First-principles data

Crystal, Space group, Case, lab value, Method, Remark, Volume [Å³/atom]
rhombohedral La₄Ba₂SO₇, "R3m, no. 160", (0001) in-plane biaxial strain of +1.5%, -, PBEsol, -, 21.4
orthorhombic AlGa₂InAs₄, "Amm2, no. 38", under uniaxial strain of -1% in the [100] direction, -, HSE06, -, 24.1
tetragonal Pb₅Sb₂OTe, "P4/mmm, no. 123", -, -, N12, -, 29.7
rhombohedral AlB₄N₅, "R3m, no. 160", -, -, PET-OMAD-S (machine-learned potential), -, 6.8
triclinic PtPdS₄Cl₄, "P1̄, no. 2", -, -, PET-OMAD-S+D3(BJ) (machine-learned potential), -, 19.2
tetragonal SnBeP₂, "I4̄2d, no. 122", -, -, PBEsol, -, 19.5
VCuAu2, I-4m2, -, -, PBEsol, not the ground state, 14.9
InGa2AlSb4, P-42m, +1% biaxial strain in the (001) plane, -, HSE06, -, 30.8
Li2SnO3, Cmmm, +2.4% uniaxial strain along [100], -, PET-OMat-S (machine-learned potential), -, 10.9
orthorhombic NbRb₂SeBr₃F₂, "Fmm2, no. 42", -, -, PBEsol, -, 29.5
monoclinic ordered PbSe₀.₂Te₀.₈, "C2/m, no. 12", (010) in-plane biaxial strain of +3%, -, PET-OMat-S (machine-learned potential), -, 35.5
orthorhombic Zn₂MgSrF₈, "Cmmm, no. 65", -, -, HSE06, -, 13.2
monoclinic HPbSeCl, "C2/m, no. 12", -, -, LDA, -, 22.5
Mg4Pt3AuGa2, C2, +2% biaxial strain in the (001) plane, -, HSE06, -, 18.2
tetragonal PdNi₂Ge, "P4/mmm, no. 123", -, -, PBEsol, -, 12.2
cubic NiTaSi, "F4̄3m, no. 216", -, -, MACE-MPA-0 (machine-learned potential), -, 14.9
Tl3TeCl, C2/m, -, -, r2SCAN+rVV10, -, 34.3
BeS, P4/nmm, -, -, PET-MAD-S 1.6+D3(BJ) (machine-learned potential), -, 16.0
trigonal Pb₂NH, "P3̄m1, no. 164", -, -, PET-MAD-S 1.6 (machine-learned potential), -, 17.5
delafossite AgInO2, R-3m, -, volume = 14.63 Å³/atom (diffraction), PBEsol+D3(BJ), -, 14.6
NbTe2Br2, P-1, +3% biaxial strain in the (001) plane, -, PET-OMat-S+D3(BJ) (machine-learned potential), -, 29.3
CaLaNS, R3m, -, -, PBEsol, -, 20.1
beta-HgS, -, under uniaxial strain of -0.5% in the [001] direction, unstrained HgS (F-43m): volume = 25.05 Å³/atom (diffraction), SCAN, -, 25.8
tetragonal Cd₂KRbAs₂, "P4mm, no. 99", -, -, WC, -, 27.6